Simulation summary

When Li4Ba2SrCaP4 (C2/m, No. 12) (-0.75% uniaxial strain along [100]) is calculated with HSE06, the volume is 22.7 Å³/atom.
When Pt2Mo-type VNi2 (Immm) is calculated with PBEsol, the density of states within about 0.2 eV of the Fermi level is 0.856 states/eV per atom and the mean Fermi velocity is 3.491 10⁵ m/s.
We ran rev-vdW-DF2 on InS (P63/mmc, No. 194) and found that its volume is 26.8 Å³/atom. In the lab, InS (Pnnm) shows a volume of 23.29 Å³/atom (diffraction).
We ran MS-B86bl on RbCuScF6 (P312, No. 149) and found that its spin polarisation near the Fermi level is -100 % and its largest spin moment on one atom is 0.779 μB.
When Bi2GeTe4 (I-4m2) is calculated with PET-OMAD-S (machine-learned potential), the energy of formation is -0.05 eV/atom. When Bi2GeTe4 (alloy, R-3m) is measured, the formation enthalpy is -114 kJ/mol (quantitative DTA).
We ran PET-MAD-S 1.6 (machine-learned potential) on Pb6GeSi5 (P3m1, No. 156) and found that its elastic constant C44 is 15.93 GPa, its Poisson's ratio (Hill average) is 0.331, its longitudinal speed of sound in a polycrystal is 3.241 km/s, its transverse speed of sound in a polycrystal is 1.627 km/s and its elastic Debye temperature is 174.2 K.
We ran r²SCAN on Sr2SbTaO6 (Fm-3m, No. 225) (at 6 GPa) and found that its density is 6.667 g/cm³, its mean distance to the nearest neighbour is 2.180 Å and its shortest distance from Ta to another atom is 1.962 Å.
We ran PBEsol on NaLi2YP2 (P-3m1) and found that its hole mass (harmonic mean over directions) is 0.297 m_e, its shear modulus (Hill average) is 46.97 GPa, its Young's modulus (Hill average) is 106.3 GPa, its elastic constant C11 is 139.0 GPa and its elastic constant C12 is 26.31 GPa.
We ran HSE12 on CS2 (R-3c, No. 167) and found that its calculated band gap is 4.51 eV.
When Ga8Se5S3 (P3m1) (at 0.5 GPa) is calculated with HSE06+D3, the calculated band gap is 2.03 eV.
When Cr3Ir13 (Amm2) is calculated with HSE06, the energy of formation is -0.08 eV/atom.
When CsBiTe2 (R3m, No. 160) is calculated with evGW0@PBEsol, the calculated smallest direct gap is 1.992 eV.
When VTi3Te8 (R-3m) is calculated with rev-vdW-DF2, the density is 6.233 g/cm³, the mean distance to the nearest neighbour is 2.743 Å, the lattice constant a is 7.378 Å, the lattice constant c is 20.60 Å and the mean distance from the Ti site to its 6 nearest neighbours is 2.761 Å.
We ran PBEsol on Fe4Rh5Zn (P4/mmm, No. 123) and found that its density of states within about 0.2 eV of the Fermi level is 0.740 states/eV per atom, its spin polarisation near the Fermi level is -62.26 % and its largest spin moment on one atom is 3.139 μB.
When NbRh2Co (P4/mmm, No. 123) is calculated with SevenNet-0 (machine-learned potential), the energy of formation is -0.37 eV/atom.
When Sc3CrHf3N8 (R-3m) is calculated with MACE-MPA-0 (machine-learned potential), the lowest optical phonon at the zone centre (negative if imaginary) is 81.13 cm⁻¹.